Calculations on Cd2Mg2S3Se (Amm2) with DFT-LDA yield a mh* (harmonic average over directions) of 0.397 m₀.
With AM05, we obtain for cubic ZnO2 (+1% equibiaxial strain in (001)) (remark: without LO-TO splitting) a highest phonon wavenumber at q = 0 (without LO–TO splitting) of 865 cm-1.
With r2SCAN+D3(BJ), we obtain for COS (R3m) a volume per atom of 20.4 Å3/atom.
Calculations on manganese selenide (MnSe) (R-3m) with DFT-LDA yield a total magnetic moment per atom of 0.00 Bohr magnetons per atom.
With PET-OMat-S (machine-learned potential), we obtain for intermetallic Nb2FePtSn2 (I-42d) (+3% equibiaxial strain in (100)) a lowest optical-branch frequency at the BZ center (negative for an imaginary mode) of 77.14 cm-1.
With DFT-LDA, we obtain for Hf2CN4 (P-3m1) a mh* (harmonic average over directions) of 1.566 m₀, a Voigt–Reuss–Hill shear modulus of 30.20 GPa, an isotropic Young's modulus in the Voigt–Reuss–Hill (VRH) scheme of 86.11 GPa, a C11 of 255.2 GPa and a C12 of 175.9 GPa.
With GGA-PBEsol, we obtain for lithium silver gallium telluride (LiAgGa2Te4) (I-4) an electron effective mass of 0.12 m₀.
With rVV10, we obtain for VSnS2Se2 (P-3m1) (+1% equibiaxial strain in (0001)) a total magnetic moment per atom of 0.17 Bohr magnetons per atom.
With r2SCAN meta-GGA, we obtain for gallium aluminum arsenide (GaAl2As3) (P3m1) (-1% equibiaxial strain in (10-10)) (remark: without LO-TO splitting) a highest phonon wavenumber at q = 0 (without LO–TO splitting) of 384 cm-1.
Measurements on GaAl2N3 (alloy, P63mc) find a band gap of 4.87 eV (film, optical transmittance and reflectance). Calculations on GaAl2N3 (Immm) (-1.6% uniaxial strain along [010]) with AM05 yield a computed minimum vertical band gap of 2.793 eV.
With mBEEF, we obtain for calcium gold arsenide (CaAuAs) (P-6m2) (remark: doubtful) a structural energy difference relative to the P63mc form of 28.37 meV per atom.
Calculations on Mg3Zn3SeTe5 (P3m1) with B3LYP yield a computed band gap Eg of 1.90 eV.
Calculations on Ga2TeSe (R3m) (-1.5% equibiaxial strain in (0001)) with HSE06+D3 yield a (0001) out-of-plane strain of 1.601 %.
Calculations on NbSi2C3 (P3m1) with HSE06 hybrid DFT yield a computed band gap Eg of 0.00 eV.
With r2SCAN meta-GGA, we obtain for In4P2AsSb (P3m1) a lowest optical-branch frequency at the BZ center (negative for an imaginary mode) of 31.86 cm-1.
Calculations on ScZr5 (P-62m) with TM yield a computed band gap Eg of 0.00 eV.
Calculations on intermetallic BaAgZn6 (P4/mmm) with HSE06 hybrid DFT yield a ΔEf of -0.06 eV/atom.
Calculations on CaCo2SiSb (I4mm) (-2.4% equibiaxial strain in (001)) with r2SCAN meta-GGA yield a density of electronic states g(E) within roughly 0.2 eV on either side of the Fermi level of 0.399 states/eV per atom, a total energy per atom referenced to zero strain of 10.76 meV per atom and an average of the two in-plane principal stresses (tension taken as positive) of -4.483 GPa.
Calculations on MoMnFeAl (P4mm) (+3.6% biaxial strain in the (100) plane, other dimensions held) with LAK yield a density of electronic states g(E) within roughly 0.2 eV on either side of the Fermi level of 0.342 states/eV per atom, a mean magnitude of the group velocity on the Fermi surface of 2.630 10⁵ m/s, a total energy per atom referenced to zero strain of 48.86 meV per atom and an average of the two in-plane principal stresses (tension taken as positive) of 15.46 GPa.
With r2SCAN meta-GGA, we obtain for Re2S2TeSe (Imm2) a ΔEf of -0.51 eV/atom.
Calculations on lanthanum nickel zinc germanide (La2Ni4ZnGe3) (P-4m2) (at the lattice parameters of La2Rh4ZnGe3) with HSE06 hybrid DFT yield a computed band gap Eg of 0.00 eV.
With MACE-MPA-0 (machine-learned potential), we obtain for MgMn3SeSTe2 (Pm) (at the lattice parameters of MgCd3SeSTe2) (remark: without LO-TO splitting) a highest phonon wavenumber at q = 0 (without LO–TO splitting) of 246 cm-1.
With PET-OMAD-S (machine-learned potential), we obtain for Al3P2Sb (Imm2) a volume per atom of 22.9 Å3/atom.
Calculations on lithium lutetium tantalum oxide (LiLu2TaO6) (P2_1/c) (at the lattice parameters of LiLa2TaO6) with DD-r2SCANH yield a computed minimum vertical band gap of 6.685 eV.